{"compound": "InTiF4", "space_group": "No. 215", "method": "LDA", "net magnetization [μ_B/atom]": 0.2}
{"compound": "AgAuI2", "space_group": "No. 156", "method": "PET-OMAD-S (machine-learned potential)", "G_VRH [GPa]": 5.80, "polycrystalline Young's modulus (Hill) [GPa]": 16.58, "C11 [GPa]": 48.22, "C12 [GPa]": 37.05, "C13 [GPa]": 33.60, "C33 [GPa]": 52.40}
{"compound": "MoCo", "space_group": "No. 221", "method": "MACE-MPA-0 (machine-learned potential)", "remark": "not the ground state", "C11 [GPa]": 131.8, "C12 [GPa]": 272.3, "C44 [GPa]": 80.71}
{"compound": "GaAl2BN4", "space_group": "No. 156", "method": "PBE0@PBE", "theoretical Eg [eV]": 5.5}
{"compound": "B2 ruthenium aluminide", "space_group": "No. 221", "system": "at 12 GPa", "experimental value": "RuAl (Pm-3m) at ambient pressure: volume = 13.39 Å³/atom (diffraction)", "method": "PBE", "mean atomic volume [Å3/atom]": 13}
{"compound": "RuCo6Ni", "space_group": "Pm", "method": "MACE-MPA-0 (machine-learned potential)", "G_VRH [GPa]": 110.6, "polycrystalline Young's modulus (Hill) [GPa]": 282.0}
{"compound": "GeSiN2O", "space_group": "No. 4", "system": "-1.5% (100) biaxial strain", "method": "GLLB-SC", "remark": "doubtful", "harmonic mean of the directional hole effective masses [m₀]": 2.038}
{"compound": "Na2YTe2F", "space_group": "No. 65", "method": "PBE", "mean atomic volume [Å3/atom]": 29}
{"compound": "rhombohedral dichromium triselenide", "system": "-1.2% (0001) biaxial strain", "method": "WC", "remark": "doubtful", "N(E) within ~0.2 eV of EF [states/eV per atom]": 0.192, "electron spin polarization in an energy window around EF [%]": 99.05}
{"compound": "TiNbN2", "space_group": "No. 123", "method": "PBEsol", "mean atomic volume [Å3/atom]": 10}
{"compound": "tungsten disulphide", "system": "2D slab, fixed WSe2 cell", "method": "PBE", "remark": "without LO-TO splitting", "maximum zone-center phonon frequency (no LO-TO splitting) [cm^-1]": 399}
{"compound": "Fe6InGe6", "space_group": "No. 191", "method": "PBE", "formation energy from the elements [eV/atom]": 0.0}
{"compound": "Al4PN3", "space_group": "P-43m", "method": "MACE-MPA-0 (machine-learned potential)", "mean atomic volume [Å3/atom]": 13}
{"compound": "Sb4S3SeTe2", "system": "sheet", "method": "LDA", "theoretical minimum direct energy gap [eV]": 1.012}
{"compound": "Pb3HfTi2O9", "space_group": "No. 25", "method": "SCAN", "remark": "doubtful", "electron effective mass [m₀]": 1.24}
{"compound": "CuGa", "space_group": "No. 221", "method": "PBEsol", "mean atomic volume [Å3/atom]": 14}
{"compound": "Ru", "space_group": "Fm-3m", "experimental value": "Ru (P63/mmc): volume = 13.57 Å³/atom (diffraction)", "method": "SevenNet-l3i5 (machine-learned potential)", "mean atomic volume [Å3/atom]": 14}
{"compound": "TaWS4", "system": "sheet", "method": "PET-OMat-S (machine-learned potential)", "remark": "without LO-TO splitting", "maximum zone-center phonon frequency (no LO-TO splitting) [cm^-1]": 396}
{"compound": "Ti2NbCN2", "space_group": "No. 44", "system": "fixed Ti2HfCN2 cell", "method": "PBEsol", "mean nearest-neighbour (NN) spacing [angstrom]": 2.138, "average Nb-site bond length (6 nearest neighbors) [angstrom]": 2.197}
{"compound": "AlB3As4", "space_group": "Imm2", "method": "PBE+D3(BJ)", "mean atomic volume [Å3/atom]": 19}
{"compound": "zinc(II) selenide", "space_group": "No. 180", "experimental value": "ZnSe (F-43m): band gap = 2.58 eV (298 K)", "method": "SCAN", "theoretical minimum direct energy gap [eV]": 1.237}
{"compound": "Ta2W3MoN6", "space_group": "No. 156", "system": "+2% (11-20) biaxial strain", "method": "PET-OMat-S (machine-learned potential)", "E_strain [meV/atom]": 9.984, "average in-plane stress (tensile positive) [GPa]": 6.853}
{"compound": "W3MoSi8", "space_group": "Cmmm", "system": "+1% biaxial strain in the (100) plane, other dimensions held", "method": "r²SCAN", "remark": "doubtful: the average over energy may be far from the value at the Fermi level itself, and can even change the other way", "N(E) within ~0.4 eV of EF [states/eV per atom]": 0.098}
{"compound": "GeAs2S2Te2", "space_group": "No. 8", "method": "HSEsol", "theoretical minimum direct energy gap [eV]": 0.340}
{"compound": "Ba2RuNbO6", "space_group": "No. 123", "system": "at 1.5 GPa", "method": "PBEsol", "mean atomic volume [Å3/atom]": 13}
{"compound": "TiNb3O8", "space_group": "Immm", "system": "at 16 GPa", "method": "r²SCAN", "maximum first-shell bond length around niobium [angstrom]": 2.128, "volume change [%]": -5.503}
{"compound": "Ni3CuAl4", "space_group": "No. 123", "system": "uniaxial strain ε = +3% along [001]", "method": "r²SCAN+rVV10", "N(E) within ~0.2 eV of EF [states/eV per atom]": 0.306}
{"compound": "AlBiO3", "space_group": "R-3", "system": "-1.2% biaxial strain in the (0001) plane", "method": "PBE+D3(BJ)", "wavenumber of the lowest-lying optical phonon at the Brillouin zone centre (negative if imaginary) [cm^-1]": 107.0}
{"compound": "RuCoSi2", "space_group": "P21", "system": "+3.6% shear strain between [010] and [100]", "method": "PBE", "N(E) within ~0.2 eV of EF [states/eV per atom]": 0.584, "electron spin polarization in an energy window around EF [%]": -11.32, "largest atomic spin magnetic moment [μ_B]": 0.552}
{"compound": "SnGeSSe", "space_group": "No. 26", "method": "optB88-vdW", "mean atomic volume [Å3/atom]": 26}
{"compound": "Sn3SiC4", "space_group": "No. 215", "method": "PW91", "remark": "doubtful: the k-points may have missed a band edge, or a crossing of bands", "electron effective mass [m₀]": 0.62}
{"compound": "CdAlS2F", "space_group": "No. 123", "method": "r²SCAN", "N(E) within ~0.2 eV of EF [states/eV per atom]": 0.112}